First-principles data

wurtzite ZnO(10-10) surface, slab thickness = 5.7 Å by PBE+D3 -> electron affinity 4.54 eV [experiment: electron affinity = 4.6 eV ((10-10) face)]
HfZrO4 (P21/m), (010) surface, 5.4 Å film by GGA-PBE -> electron affinity 2.50 eV
MoSSe (Cm), sheet, 2 layers by HSE06@PBE -> electron affinity 3.78 eV
orthorhombic RbO(100) surface (Immm), slab thickness = 10.4 Å by r2SCAN meta-GGA -> electron affinity 0.66 eV
monoclinic ordered W0.5Mo0.5Te2 (Cm), 2D sheet, 4 layers thick by HSE06@PBE (remark: doubtful) -> electron affinity 3.55 eV
HfS2, 2D sheet by DFT-LDA -> electron affinity 5.42 eV
monoclinic SnSi2N4(010) surface (P21/m), slab thickness = 6.1 Å by r2SCAN meta-GGA -> electron affinity 5.09 eV
trigonal PtS2 (P-3m1), 2D sheet, 4 layers thick by PBE+D3(BJ) -> electron affinity 4.92 eV
β-InSe, 2D sheet, number of layers: 1 by PBE+D3(BJ) -> electron affinity 4.37 eV [experiment: InSe (layered, R3m): electron affinity = 4.45 eV (few layers)]
ordered Mg0.25Cd0.75I2, 2D sheet by PBE+D4 -> electron affinity 4.01 eV
Cs3RbBr2I2 (R-3m), (10-10) surface, 4.5 Å film by GGA-PBEsol -> electron affinity 2.45 eV
orthorhombic ordered Si0.5Ge0.5(010) surface (Amm2), 13.9 Å thick hydrogen-passivated film by HSE06 hybrid DFT -> electron affinity 3.31 eV
trigonal HfSSe (P3m1), 2D sheet, 4 layers thick by GGA-PBEsol (remark: doubtful) -> electron affinity 5.54 eV
Cd2SSe (Pmn21), (100) surface, 6.2 Å film by DFT-LDA -> electron affinity 4.32 eV
4H-ZnSe(10-10) surface, slab thickness = 6.9 Å by r2SCAN meta-GGA -> electron affinity 3.79 eV [experiment: ZnSe (F-43m): electron affinity = 4.09 eV (approximate value)]
rhombohedral CdPbSTe(11-20) surface (R3m), slab thickness = 6.3 Å by DFT-LDA -> electron affinity 3.37 eV
Al2CS (P3m1), (11-20) surface, 8.6 Å film by GGA-PBEsol -> electron affinity 3.43 eV
orthorhombic ScHO2 (Cmc21), 2D sheet, 3 layers thick by rev-vdW-DF2 (remark: doubtful) -> electron affinity 1.54 eV
tetragonal Mg3SSe2(100) surface (I-4m2), slab thickness = 4.1 Å by GGA-PBEsol -> electron affinity 3.01 eV
β-Ga2O3(100) surface, slab thickness = 18.2 Å by revPBE+D3(BJ) -> electron affinity 4.95 eV [experiment: electron affinity = 4 eV (single crystal, (100) face, photoemission spectroscopy)]
rhombohedral WSSe (R3m), 2D sheet, 2 layers thick by PBE+D3(BJ) (remark: doubtful) -> electron affinity 4.68 eV
orthorhombic CaMgF4(010) surface (Cmmm), slab thickness = 7.1 Å by GGA-PBE -> electron affinity 2.50 eV
tetragonal ZrOSe(100) surface (P4/nmm), slab thickness = 3.6 Å by r2SCAN meta-GGA -> electron affinity 4.31 eV
ordered AlSe0.5S0.5, 2D sheet by HSE06 hybrid DFT -> electron affinity 3.72 eV